Crystal & Space group & System & Theory & Remark & Result & expt. \\
\hline
Y2Hf2Ir3 & R-3m & (10-11) surface, 3.9 Å film & HSE & - & workfunction 2.70 eV & - \\
Sn2Sb2Se5 & P-3m1 & Si_Sb defect, 1 of 8 replaced & DFT-LDA & doubtful: it includes the strain energy of another functional's geometry & substitution energy 0.53 eV & - \\
Hf4CN3 (110) & P4/mmm & 11.3 Å slab & GGA-PBEsol & - & workfunction 2.52 eV & - \\
ceria (CeO2) & Fm-3m & (111) surface plane, 15.6 Å slab & r²SCAN+SOC & - & VBM depth below vacuum 6.56 eV & CeO2 (Fm-3m): ionisation energy = 7.7 eV (film, (111) face, photoelectron spectroscopy) \\
VMoP2 (vanadium molybdenum phosphide) & P-3m1 & - & PBEsol+DMFT & - & largest lasting magnetic moment of any d shell in the paramagnetic regime 0.162 Bohr magnetons; maximum short-time (τ = 0) d-shell moment 1.842 Bohr magnetons & - \\
Pd-Ag-Bi compound Pd9AgBi2 & P4/mmm & - & HSE & - & DOS within ~0.4 eV of EF 0.384 states/eV per atom & - \\
InGa6P2As5 & Cm & neutral V_Ga defect (site 6 of 6), 42-atom host supercell, chemical potentials taken from the elemental phases & DFT-LDA & doubtful: it includes the strain energy of another functional's geometry & defect formation energy 3.40 eV & - \\
Ag2CuSnTe4 & I-42m & (100) surface, 9.2 Å film & BEEF-vdW & - & DOS within ~0.2 eV of EF 0.498 states/eV per atom & - \\
Zr-Ir-Zn compound ZrIr2Zn & Fm-3m & (110) surface plane, 6.6 Å slab & rev-vdW-DF2 & - & workfunction 4.75 eV & - \\
ordered Ga0.2Al0.8N & I-4 & - & GGA-PBEsol & - & εs 8.8 & - \\
Rb2TeO2F4 (101) & I4/m & 5.1 Å slab & HSE & - & CBM depth below vacuum 1.88 eV & - \\
ZnAs2F12 & P-1 & - & rVV10 & - & bulk elastic modulus 25 GPa & - \\
orthorhombic LaTaO4 & - & Se_O defect (site 4 of 4), 12.5% Se-doped & DSH & - & calculated maximum bandgap in the neighbourhood of the Fermi energy 3.688 eV; calculated occupied-unoccupied gap 3.688 eV & - \\
Fe-Co-Ni compound Fe2Co3Ni4 & C2/m & (100) surface plane, 10.0 Å slab & r²SCAN & - & γ_surf 2.69 J/m² & - \\
L12 TiPd3 (311) & - & 7.0 Å slab & GGA-PBEsol & - & workfunction 4.56 eV & - \\
Zr2BN (001) & Cmcm & 8.0 Å slab & r²SCAN & - & nearest-neighbor distance averaged over all atoms 2.085 Å; extent of the slab's atomic coordinates along the surface normal 6.596 Å; min. internuclear distance 1.732 Å & - \\
Ti-Co-Pd-Ga compound TiCoPdGa & F-43m & Hg_Ga defect, 1 of 8 replaced & r²SCAN-L & - & DOS within ~0.4 eV of EF 0.543 states/eV per atom; spin polarisation near the Fermi level 7.51 %; largest local spin magnetic moment μ_spin 1.358 Bohr magnetons & - \\
GeS2 & Fdd2 & Mg substituting for Ge (site 1 of 2), 1 in 12 & DFT-LDA & - & total spin magnetic moment of the cell 2.005 Bohr magnetons; largest local spin magnetic moment μ_spin 0.263 Bohr magnetons & - \\
HfV2WN2 (hafnium vanadium tungsten nitride) & P4mm & - & MACE-MPA-0 (machine-learned potential) & - & C44 95.15 GPa; Poisson's ratio (Voigt–Reuss–Hill average) 0.314; longitudinal wave velocity of the polycrystalline aggregate 6.100 km/s; polycrystalline transverse sound velocity 3.179 km/s; elastic Debye temperature θD 464.6 K & - \\
RhPt5 & P4/mmm & - & HSE & - & DOS within ~0.4 eV of EF 1.092 states/eV per atom & - \\
La-Ir-Pd compound La2IrPd & Amm2 & (010) surface plane, 7.9 Å slab & optB88-vdW & - & DOS within ~0.2 eV of EF 0.750 states/eV per atom & - \\
SrClBr & P4/nmm & neutral Br_i defect, 24-atom host supercell, chemical potentials taken from the elemental phases & HSE & doubtful: it includes the strain energy of another functional's geometry & defect formation energy 2.03 eV & - \\
NiAs-type AlAs & - & Na_Al defect, 1 of 18 replaced & BEEF-vdW & doubtful: it includes the strain energy of another functional's geometry & substitution energy 0.86 eV & - \\
zinc-blende InP & F-43m & As substituting for In, 1 in 16 & MVS & - & calculated maximum bandgap in the neighbourhood of the Fermi energy 1.057 eV; calculated occupied-unoccupied gap 1.057 eV & undoped InP (zinc blende, F-43m): band gap = 1.34 eV (300 K) \\